First-principles data

Compound; Space group; System; Theory; Volume [Å³/atom]; measured
Pb3Se2SnTe2; Pm, no. 6; -; PBEsol; 31; -
Ge5P8Si; Pm, no. 6; -; revTPSS; 23; -
TaNbV; Imma; -0.75% biaxial strain in the (001) plane; PBE; 17; -
4H-silicon carbide; P63mc, no. 186; at 6 GPa; RPBE; 10; SiC (R3m) at ambient pressure: volume 10.35 Å³/atom (diffraction)
Cu2ZnSnS4; I-4; -2% uniaxial strain along [001]; PET-OMat-S (machine-learned potential); 20; unstrained Cu2ZnSnS4 (I-4): volume 20.02 Å³/atom (293 K, diffraction)
Sr2HfPbO6; P4/m; -; PBE; 15; -
CNNbTa; P3m1, no. 156; -0.5% biaxial strain parallel to (0001); PBE; 11; -
WZ aluminum arsenide; -; -; PET-OMat-S (machine-learned potential); 24; AlAs (F-43m): volume 22.67 Å³/atom (diffraction)
Cd2MgO3; Imm2, no. 44; -; PBE; 15; -
NbS4W; P-6m2, no. 187; +1.6% biaxial strain parallel to (0001); rev-vdW-DF2; 19; -
Cd2SSe; P-4m2, no. 115; -3.6% biaxial strain parallel to (001); Stillinger-Weber (force field); 25; -
AgIn; C2/m, no. 12; -; PBEsol; 20; -
CSi3Sn4; Pm, no. 6; -; PET-OMAD-S (machine-learned potential); 21; -
AuCu2Ni3Sn2; Pm, no. 6; -; r2SCAN; 14; -
Pb4TeSe3; Pm-3m; -3.6% uniaxial strain along [111]; optB86b-vdW; 30; -
SSeZn2; P3m1, no. 156; at 3 GPa; PBEsol; 20; -
NbAg3; Pm-3m; -; MACE-MPA-0 (machine-learned potential); 19; -
CrB-type SrSi; Cmcm; -; PBEsol; 27; volume 27.64 Å³/atom (diffraction)
BST50; Amm2, no. 38; -; PBE; 13; -
GeHf2Ni2Si; Pmn21, no. 31; -; LDA; 14; -
Mg5ZnO6; P31m; +2% biaxial strain in the (10-10) plane; r2SCAN; 12; -
zirconium dioxide; Pnma, no. 62; -; PBEsol; 21; ZrO2 (P21/c): volume 11.73 Å³/atom (298 K, diffraction)
silver; -; -; PET-OMat-S (machine-learned potential); 18; volume 16.87 Å³/atom (diffraction)
NbAl2; I4/mmm; at 9 GPa; PET-OMat-S (machine-learned potential); 16; -